Computed values

Cu₂InAlSe₃S (space group P1) by r²SCAN -> cell volume per atom 22.2 Å^3/atom
SrAgAs (space group P6₃/mmc) by r²SCAN -> cell volume per atom 24.9 Å^3/atom [observed: volume 24.55 Å³/atom (diffraction)]
Ti₃IrN (space group Cmcm) by GGA-PBEsol -> cell volume per atom 13.2 Å^3/atom
η2-CuAl by r²SCAN -> cell volume per atom 13.7 Å^3/atom [observed: volume 14.03 Å³/atom (diffraction)]
Mn₂Co₃Si (space group P6₃/mmc) by r²SCAN -> cell volume per atom 12.2 Å^3/atom
TiCo₇ (space group P6̄m2) by r²SCAN -> cell volume per atom 11.1 Å^3/atom
GaV₃O₉ (space group C2/c) by r²SCAN+U+rVV10 -> cell volume per atom 14.7 Å^3/atom
Sc₅AlSe₄ (space group I4/m) by r²SCAN -> cell volume per atom 20.9 Å^3/atom